Formula, Space group, System, Method, Remark, Magnetic moment [Bohr magnetons per atom], experiment
BaVNiP2, I-4m2, +1.6% biaxial strain in the (110) plane, mTASK, -, 0.24, -
Ir2Fe, P-3m1, -, optB86b-vdW, -, 0.79, -
MnCN2 (manganese(II) carbodiimide), P-6m2, with the lattice vectors of FeCN2, PBEsol, -, 0.00, -
Heusler TiCo2Mn, Fm-3m, with the lattice vectors of MnCo2Sn, PBEsol+SOC, -, 1.25, -
Nb2Mn, I4/mcm, -, HSE06, -, 0.54, -
FePtNi, I4mm, -, SCAN, -, 1.39, -
GaNiO3, P63/mmc, (11-20)-plane biaxial strain: -0.5%, HSEsol, -, 0.20, -
Co3Pt2, R-3m, with the lattice vectors of Pt2Cu3, PBEsol, -, 1.20, -
CoMoNb2, P4/mmm, "ε_[001] = +3.6%, uniaxial", r2SCAN+rVV10, -, 0.34, -
tetragonal rutile vanadium(IV) oxide, -, (110)-plane biaxial strain: +1.5%, r2SCAN+SOC, -, 0.33, -
MoSrF6, C2/m, -, r2SCAN, doubtful: it relaxed to a cell whose proportions differ from the given one's by over 8%, 0.25, -
MnRb2I4, I4/mmm, -, HISS, -, 0.00, -
ScV3O4Cl4, Fmm2, -, HSE12, -, 0.50, -
Ga2Ir2Gd, I4/mmm, "ε_[001] = +2%, uniaxial", MS-B86bl, -, 1.45, -
L10 iron platinum, P4/mmm, -, PBEsol, -, 1.59, net moment = 1.7 μB/atom
VSnS3Te, P3m1, -, r2SCAN+rVV10, -, 0.22, -
Co2LaGe2, I4/mmm, with the lattice vectors of LaAu2Ge2, PBEsol, -, 0.32, -
Cu2ScGdO2Te2, P4mm, -, HSE06, -, 0.88, -
Ag3AuTi2, P4mm, with the lattice vectors of Sc2AuAg3, HSE06, -, 0.34, -
CrAuS2, R-3m, -, PBEsol, -, 0.00, -
InCuTi2, P4/mmm, with the lattice vectors of Ti2PdIn, HSE06, doubtful, 0.53, -
Ba2GdSbO6, Fm-3m, -, HSE06, -, 0.70, -
CrHfSi2C4, P3m1, -, HSE06, -, 0.25, -
Dy2CN2O2, P-3m1, with the lattice vectors of La2CN2O2, r2SCAN, -, 1.43, -